Calculated properties

Task: estimate the HSE06 result for AlN in F-43m, no. 216.
Answer: cell volume per atom 10 Å3/atom
In experiments on AlN (P63mc), the volume is 10.43 Å³/atom (diffraction).

Q: What does r²SCANh give for kesterite-type Cu2ZnSnS4?
A: The cell volume per atom is 20 Å3/atom.
Experimentally, it has a volume of 20.02 Å³/atom (293 K, diffraction).

Q: What does optB88-vdW give for LaCuOTe in P4/nmm, no. 129?
A: The cell volume per atom is 21 Å3/atom.

Task: estimate the revPBE result for Cu2CdSiS4 in Pmn21.
Answer: cell volume per atom 20 Å3/atom
In the lab, it shows a volume of 19.24 Å³/atom (diffraction).